r²SCAN+rVV10 predicts that TiNiSi-type MnCoSi has a net magnetic moment of 1.31 μB per atom. r²SCAN+D4 gives triclinic C5H10O3Se2 (#1) a net magnetic moment of 0.00 μB per atom. DFT (r2SCAN) gives Heusler ScPd2In a volume of 17.4 Å³ per atom. DFT (PBE) gives Nb2IrB2 (Immm) a density of 10.93 g/cm³, a cohesive energy of 7.47 eV/atom and a states at Fermi level of 0.54 per eV per atom. DFT (r2SCAN) gives orthorhombic Cl1 Cs4 S4 Ta1 (#26) a density of 3.49 g/cm³, an energy above competing phases of 62 meV/atom and a cohesive energy of 4.01 eV/atom. DFT (r2SCAN) gives orthorhombic Ge1 Pt1 Y1 (#62) a spin polarisation of the current, negative for the minority spin of 0.0 %. r²SCAN+rVV10 predicts that β-zinc diphosphide (#14) has a volume of 19.4 Å³ per atom. In the lab, ZnP2 (P43212) shows a volume of 19.82 Å³/atom (diffraction). DFT (r2SCAN) predicts that monoclinic Cu2 Gd1 I5 (#15) has a largest atomic moment of 7.00 μB, a magnetisation of 0.29 T and a lead of parallel spins over the best other order of 0.0 meV per magnetic atom. DFT (r2SCAN) gives orthorhombic Be1 Cu2 Si3 Y2 (#38) a volume of 16.3 Å³ per atom. DFT (r2SCAN) gives BiRuTcO6 (P312) a calculated band gap of 0.78 eV. DFT (PBE) gives orthorhombic F12 K4 Mn3 (#65) a density of 3.05 g/cm³ and a cohesive energy of 4.18 eV/atom. DFT (r2SCAN) gives CoFe2V3O8 (R-3m) a volume of 10.4 Å³ per atom.